DFT results

crystal & symmetry & method & remark & heat of formation [eV/atom] & experimental value \\
\hline
magnesium molybdenum chloride (MgMoCl$_{6}$) & R-3 & optB88-vdW & - & -1.50 & - \\
Ca$_{3}$SeC$_{3}$ & P-6m2 & DFT-r2SCAN & - & -0.82 & - \\
copper tin telluride (Cu$_{3}$SnTe$_{4}$) & I-42m & DFT-HSE06 & - & -0.23 & - \\
AgBSnO4 & I-4 & RPA@r2SCAN & - & -1.62 & - \\
Ta$_{2}$MoPd intermetallic & P4/mmm & DFT-PBEsol & - & -0.21 & - \\
Na$_{2}$H$_{2}$I$_{3}$Br & Fmm2 & MS1 & - & -0.73 & - \\
Ti$_{3}$Zn$_{2}$Ga intermetallic & Cmmm & MACE-MPA-0 (machine-learned potential) & - & -0.31 & - \\
lanthanum gallium oxide (La$_{3}$GaO) & P4/mmm & LAK & - & -1.44 & - \\
MgCd2ZnTe4 & Cm & MACE-MPA-0+D3(BJ) (machine-learned potential) & - & -0.46 & - \\
indium tin antimonide (InSnSb$_{2}$) & Cmmm & DFT-HSE06 & - & 0.06 & - \\
iron germanide (Fe$_{3}$Ge) & Pm-3n & DFT (LDA) & doubtful: it includes the strain energy of another functional's geometry & -0.06 & - \\
LaYCdZn intermetallic & P4mm & MACE-MPA-0 (machine-learned potential) & - & -0.35 & - \\
ordered CdBeS$_{0.5}$Te$_{1.5}$ & P3m1 & DFT-HSE06 & - & -0.42 & - \\
Ca3Ag2Zn2P4 & P-3m1 & DFT-HSE06 & - & -0.78 & - \\
B$_{3}$PAsSb & P3m1 & PET-MAD-S 1.6 (machine-learned potential) & - & 0.01 & - \\
CGeSi$_{8}$ & R3m & PET-MAD-S 1.6 (machine-learned potential) & - & 0.20 & - \\
ordered KAuSe$_{0.75}$S$_{0.25}$ & Pm & DFT-PBEsol & - & -0.68 & - \\
WMn2Si & Fm-3m & DFT-r2SCAN & - & -0.14 & - \\
Cs$_{2}$WO$_{2}$S$_{2}$ & C2/c & DFT-PBEsol & - & -1.65 & - \\
silver copper titanium selenide (Ag$_{2}$Cu$_{2}$TiSe$_{4}$) & I-42m & vdW-DF-C09 & doubtful: it includes the strain energy of another functional's geometry & -0.35 & - \\
ordered Ta$_{0.5}$Nb$_{0.5}$Mo$_{4}$ & P-1 & DFT-r2SCAN & - & -0.09 & - \\
AlAsS$_{4}$ & I-4 & DFT-PBEsol & - & -0.41 & - \\
ordered PtAl$_{0.25}$Ga$_{0.75}$Ge & P-43m & mBEEF & - & -0.67 & - \\
Ag2MgHgF6 & R-3 & DFT-r2SCAN & - & -2.07 & - \\
Ir$_{6}$Zn$_{3}$AlGa$_{2}$ intermetallic & Immm & DFT-PBEsol & - & -0.42 & - \\
cuprous chromite & Cmcm & DFT-HSE06 & doubtful & -1.72 & CuCrO2 (delafossite 3R, R-3m): formation enthalpy -670.8 kJ/mol (powder, 298 K, third-law analysis of literature emf data with measured heat capacity) \\
NaCdTeI & R3m & DFT-PBEsol & - & -0.76 & - \\
BeZnSi$_{2}$P$_{4}$ & I-4 & DFT-HSE06 & - & -0.40 & - \\
Mg$_{5}$Pt$_{3}$ intermetallic & Cmmm & DFT-HSE06 & doubtful: it relaxed to a cell whose proportions differ from the given one's by over 8% & -0.76 & - \\
Nb4TiCN4 & P-6m2 & DFT-HSE06 & - & -1.12 & - \\
Sc$_{2}$Pd$_{2}$CuAu intermetallic & Amm2 & DFT-HSE06 & - & -0.82 & - \\
lanthanum palladium copper germanide (La$_{2}$PdCuGe$_{2}$) & P-6m2 & optB88-vdW & doubtful: it includes the strain energy of another functional's geometry & -0.79 & - \\